Computed values

Calculations on tetragonal AgZrGe (space group I4/mmm) with PET-OMat-S (machine-learned potential) yield a C$_{44}$ of 44.39 GPa. Calculations on Mo2SSe2Te (space group P3m1) with PBE+D3(BJ) (remark: without LO-TO splitting) yield a maximum zone-center phonon frequency (no LO-TO splitting) of 417 cm⁻¹. Calculations on hexagonal SrSi$_{2}$ (space group P6/mmm) with DFT-PBE (remark: without LO-TO splitting) yield a maximum zone-center phonon frequency (no LO-TO splitting) of 388 cm⁻¹. Calculations on FeCoPd2 (space group Fm-3m) with DFT-PBEsol yield a formation enthalpy of 0.15 eV/atom. Calculations on tetragonal TiPbBa$_{2}$O$_{6}$ (space group P4mm) with DFT-PBE yield a length of lattice vector a of 5.851 Å, a lattice constant c of 4.359 Å, a mass density of 6.964 g cm⁻³ and an average distance from each atom to its closest neighbor of 2.153 Å. With PET-OMAD-S (machine-learned potential), we obtain for trigonal Mo$_{3}$WN$_{4}$ (space group P$\bar{3}$m1) (ε$_{biax}$ = +2% in the (0001) plane) a volume per atom of 10.1 Å^3/atom. Calculations on tetragonal RuSrO$_{3}$ (space group I4/mcm) (+1.5% (110) biaxial strain, out-of-plane dimension fixed) with DFT-r2SCAN yield an average distance from each atom to its closest neighbor of 2.120 Å, a minimum first-shell distance around Ru of 1.985 Å and a d$_{max}$ from Ru to its first coordination shell of 2.027 Å. With DFT-r2SCAN, we obtain for orthorhombic RuB$_{2}$ (under uniaxial strain of +1% in the [001] direction) a DOS near E$_{F}$ (about ±0.2 eV) of 0.195 states/eV per atom, an E$_{strain}$ of 1.862 meV/atom and a longitudinal stress in uniaxial tension (+) or compression (−) of 6.469 GPa. Calculations on Ga2PBr (space group P-6m2) with DFT (LDA) yield a volume per atom of 27.6 Å^3/atom. Calculations on monoclinic AlGa$_{7}$N$_{8}$ (space group Cm) with DFT-r2SCAN yield a formation enthalpy of -0.77 eV/atom. With PW91, we obtain for tetragonal HfPbO$_{2}$S (space group P4/mmm) a theoretical direct band gap of 1.514 eV. With DFT-r2SCAN, we obtain for rhombohedral NiCrTi$_{2}$O$_{6}$ (space group R3) a net spin moment of 0.20 μB/atom. With DFT-PBE, we obtain for orthorhombic NiCoFe$_{14}$ (space group Cmmm) (ε$_{biax}$ = +2% in the (001) plane) a net spin moment of 2.32 μB/atom. With DFT (LDA), we obtain for Cr3Co3Ir2 (space group P-6m2) (+1.6% biaxial strain in the (0001) plane, other dimensions held) an average distance from each atom to its closest neighbor of 2.480 Å, a minimum first-shell distance around Co of 2.465 Å and a d$_{max}$ from Co to its first coordination shell of 2.655 Å. With GW (G₀W₀@PBE), we obtain for SnPtS4 (space group P2/m) (-1% biaxial strain in the (001) plane) a theoretical bandgap of 1.46 eV. With HSE06@PBE, we obtain for rhombohedral InLiCs$_{2}$Cl$_{6}$ (space group R$\bar{3}$m) (+1.6% (0001) biaxial strain, out-of-plane dimension fixed) a theoretical direct band gap of 4.699 eV. Calculations on hexagonal CoMnSc$_{12}$Te$_{4}$ (space group P$\bar{6}$2m) (under 2 GPa pressure) with DFT-PBE yield a theoretical bandgap of 0.00 eV. With GFN1-xTB (tight binding), we obtain for cooperite (PtS) (ε$_{biax}$ = -3% in the (100) plane) an E$_{strain}$ of 16.97 meV/atom and a ⟨σ$_{∥}$⟩ (tension positive) of -5.136 GPa. When HfO2 (phase not stated) is measured, the formation enthalpy is -3.925 eV/atom. With DFT-PBE, we obtain for rutile HfO$_{2}$ (space group P4$_{2}$/mnm) a formation enthalpy of -3.52 eV/atom. With DFT (LDA), we obtain for orthorhombic Pb$_{4}$SSe$_{3}$ (space group Pmm2) (remark: doubtful) a wavenumber of the lowest-lying optical phonon at the Brillouin zone centre (negative if imaginary) of 26.53 cm⁻¹. In the lab, unstrained RbLaS2 (R-3m) shows a volume of 30.54 Å³/atom (293 K, diffraction). Calculations on RbLaS2 (space group R-3m) (under biaxial strain of +2.4% in the (10-10) plane) with PET-OMAD-S (machine-learned potential) yield a volume per atom of 30.5 Å^3/atom. With PET-MAD-S 1.6 (machine-learned potential), we obtain for trigonal Al$_{2}$NP (space group P3m1) (ε$_{biax}$ = +1.2% in the (10$\bar{1}$0) plane) an E$_{strain}$ of 3.476 meV/atom and a ⟨σ$_{∥}$⟩ (tension positive) of 3.051 GPa. Calculations on Si5C3Ge2 (space group I-4m2) (-1.6% biaxial strain in the (001) plane) with GFN1-xTB (tight binding) yield a volume per atom of 14.9 Å^3/atom. With DFT-PBE, we obtain for rhombohedral Sc$_{2}$YAlO$_{6}$ (space group R32) a directionally averaged hole effective mass (harmonic mean) of 0.795 mₑ.